Simulation summary

PBE gives SrCd2CO (P3m1, #156) (remark: doubtful: it includes the strain energy of another functional's geometry) a formation energy of -0.2 eV per atom. PBE predicts that CaF2 (Pmc21) has a volume of 15 Å³ per atom. In the lab, CaF2 (Fm-3m) shows a volume of 13.59 Å³/atom (298 K, diffraction). SevenNet-l3i5 (machine-learned potential) predicts that Sr2SnTiO6 (Amm2, #38) has a formation energy of -2.7 eV per atom. PET-OMat-S (machine-learned potential) gives In2AuSb3 (Cm, #8) (Cm order) a bulk modulus of 41 GPa. SevenNet-l3i5 (machine-learned potential) predicts that Ga2BiSe4 (P4/nnc, #126) has a volume of 29 Å³ per atom. r2SCAN gives Sc2BiAlO6 (R3) a density of 6.047 g/cm³, a mean distance to the nearest neighbour of 2.007 Å, a lattice constant a of 5.403 Å, a lattice constant c of 13.75 Å and a mean distance from the Bi site to its 6 nearest neighbours of 2.390 Å. PBE gives Ni6GaBi (Pmm2, #25) (+1.5% biaxial strain in the (010) plane) a volume of 13 Å³ per atom. PBEsol predicts that Ta3Nb4N7 (C2/m, #12) has a formation energy of -1.2 eV per atom. PBE gives SnGe3O8 (Cmmm) (-4.5% uniaxial strain along [001]) a volume of 10 Å³ per atom. LDA predicts that TaW3Se4Te4 (P3m1, #156) (remark: doubtful: it includes the strain energy of another functional's geometry) has a formation energy of -0.3 eV per atom. PET-OMat-S (machine-learned potential) predicts that La2CoO4 (I4/mmm, #139) has a shear modulus (Hill average) of 57.74 GPa, a Young's modulus (Hill average) of 145.7 GPa, an elastic constant C11 of 189.7 GPa, an elastic constant C12 of 7.10 GPa, an elastic constant C13 of 83.09 GPa and an elastic constant C33 of 234.3 GPa. r2SCAN predicts that CaZn3O4 (Amm2, #38) (-2% biaxial strain in the (010) plane) has a longest distance from O to its first shell of neighbours of 2.242 Å and a strain normal to the (010) plane of 2.250 %.